Calculated properties

| compound | symmetry | system | theory | volume [Å³/atom] | expt. |
|---|---|---|---|---|---|
| TiRuO4 | P-421m | - | PBE | 11 | - |
| N8Si5Zr | No. 6 | - | CHGNet 0.3.0 (machine-learned potential) | 12 | - |
| rock-salt strontium selenide | No. 225 | - | LDA | 29 | volume 30.23 Å³/atom (diffraction) |
| Sr2TiRuO6 | I4/m | +2.4% biaxial strain in the (001) plane | PBE | 13 | - |